Computed values

crystal	space group	system	theory	remark	result	lab value
Hf2SnS3Te3	P3m1, no. 156	-	r2SCAN+rVV10	without LO-TO splitting	top zone-centre optical mode 302 cm-1	-
NbTa2	Fd-3m, no. 227	-	DFT-r2SCAN	-	formation enthalpy 0.15 eV per atom	-
A15 Mo3Ir	-	-	PBEsol+DMFT	-	computed E_g 0.00 eV	band gap 0 eV (a metal, no gap)
Cs2CaCl2I2	I4/mmm, no. 139	uniaxially strained by +1.5% along [100]	DFT-HSE06	-	computed minimum direct band gap 5.375 eV	-
Sn2TaSe4Te2	C2/m, no. 12	under biaxial strain of +1% in the (001) plane, other dimensions fixed	rVV10	without LO-TO splitting	top zone-centre optical mode 190 cm-1	-
CuAu-ordered GaAs0.5P0.5	-	-	DFT-r2SCAN	-	mean phonon thermal conductivity κ_ph at a temperature of 300 K 44.33 W/m-K; phonon thermal conductivity κ_ph in the plane normal to c at 300 K 46.71 W/m-K; phonon thermal conductivity along the c-axis at 300 K 39.57 W/m-K; κ_l,avg (300 K, no isotope scattering) 45.58 W/m-K	GaAs0.5P0.5 (alloy, F-43m): thermal conductivity 0.14 W/(cm K) (polycrystal, 273 K, Te-, Se- or Si-doped, n = 2-4e18 cm-3)
CSi3	Cm, no. 8	-	DFT-PBEsol	-	volume 14.4 Å³/atom	-
Sr4GeSI2	P2/m, no. 10	-	AM05	-	formation enthalpy -1.38 eV per atom	-
magnesium boron nitride (Mg3BN3)	P4/mmm, no. 123	optimization started from an orthorhombic Pmmm cell	DFT-r2SCAN	-	volume 10.7 Å³/atom	Mg3BN3 (P63/mmc): volume 12.46 Å³/atom (diffraction)
Ti2Hf3WC3	P3m1	-	DFT (LDA)	-	formation enthalpy -0.56 eV per atom	-
ordered ZnS0.25Te0.75	C2/m, no. 12	-	DFT-PBEsol	-	computed E_g 0.00 eV	-
Mg2SiO4	Fd-3m	+1.5% uniaxial strain along [111]	rigid-ion Morse (force field)	-	total energy per atom referenced to zero strain 1.815 meV per atom; σ_uniaxial (tensile > 0) 4.019 GPa	-
copper chromium diselenide (CuCrSe2)	R3m, no. 160	-	DFT-r2SCAN	-	lowest q = 0 optical phonon frequency ν_opt (minus sign if imaginary) 76.08 cm-1	-
MnNiCu	I4mm, no. 107	-	DFT-PBEsol	without LO-TO splitting	top zone-centre optical mode 259 cm-1	-
ZnSn4SeTe4	I4mm, no. 107	-	DFT-HSE06	-	volume 29.8 Å³/atom	-
ordered Ba0.25Sr0.75C2	C2, no. 5	-	PET-OMat-S (machine-learned potential)	-	formation enthalpy -0.04 eV per atom	-
YTi2Ru3	P4/mmm, no. 123	-	DFT (LDA)	-	mean density of states in a window of roughly ±0.2 eV centred on E_F 0.350 states/eV per atom	-
BaCdIn3	I-4m2, no. 119	+2% [100] uniaxial strain, lateral dimensions fixed	PET-MAD-S 1.6 (machine-learned potential)	-	lowest q = 0 optical phonon frequency ν_opt (minus sign if imaginary) 27.59 cm-1	-
ordered Sc0.4Ga0.6N	Imm2, no. 44	at the lattice parameters of Sc2Al3N5	DFT-PBEsol	-	static relative permittivity 11.3	-
Sr2MgS3	P-3m1	-	PET-OMat-S (machine-learned potential)	-	volume 24.3 Å³/atom	-
yttrium disilicide (YSi2)	P6/mmm, no. 191	+3.6% shear, axes [0001] and [1-100]	DFT-r2SCAN	without LO-TO splitting	top zone-centre optical mode 406 cm-1	-
rocksaline MgMoN2	-	-	DFT-PBEsol	-	lowest q = 0 optical phonon frequency ν_opt (minus sign if imaginary) 121.7 cm-1; mean electronic dielectric constant ε_∞ 11.51; static refractive index n(0) averaged over directions 3.392	-
ordered Sr1.75Ca0.25P	R3m, no. 160	-	DFT-HSE06	-	computed E_g 0.00 eV	-
Mg2Pd3Sb	P-3m1, no. 164	ε_biax = +2.4% in the (0001) plane	DFT-r2SCAN	-	mean density of states in a window of roughly ±0.2 eV centred on E_F 0.334 states/eV per atom; mean in-plane stress (negative in compression) 4.638 GPa	-
MgAl2GeO6	R3	-	SevenNet-0+D3(BJ) (machine-learned potential)	-	Voigt–Reuss–Hill shear modulus 113.9 GPa; Hill Young's modulus E_H 288.8 GPa; elastic stiffness c11 383.5 GPa; elastic stiffness c12 151.0 GPa; elastic stiffness c13 109.8 GPa; elastic stiffness c33 362.8 GPa	-
strontium peroxide (SrO2)	Cmcm, no. 63	uniaxially strained by +0.75% along [001]	DFT-HSE06	-	computed E_g 4.41 eV	-
Ti4Pt4In2BiSb	I-4, no. 82	-	DFT-r2SCAN	-	formation enthalpy -0.81 eV per atom	-
Co2NiAl	P4/mmm, no. 123	at 3 GPa	DFT-PBEsol	-	lowest q = 0 optical phonon frequency ν_opt (minus sign if imaginary) 193.7 cm-1	-
BaRh2GaAs	I4mm, no. 107	under biaxial strain of +1% in the (100) plane, other dimensions fixed	DFT-PBEsol	-	mean density of states in a window of roughly ±0.2 eV centred on E_F 0.304 states/eV per atom; total energy per atom referenced to zero strain 1.997 meV per atom; mean in-plane stress (negative in compression) 1.552 GPa	-
InAl2BSb4	P3m1, no. 156	-	optB88-vdW	doubtful: it includes the strain energy of another functional's geometry	formation enthalpy 0.13 eV per atom	-
CoCrO3	R-3	-	DFT-r2SCAN	doubtful	volume 9.3 Å³/atom	-
MgPt6Al	P4/mmm, no. 123	-	MACE-MPA-0 (machine-learned potential)	-	elastic stiffness c44 103.9 GPa; ν_VRH 0.333; longitudinal wave velocity of the polycrystalline aggregate 4.202 km s⁻¹; speed of sound (shear waves, polycrystal) 2.104 km s⁻¹; Θ_D (elastic) 283.1 K	-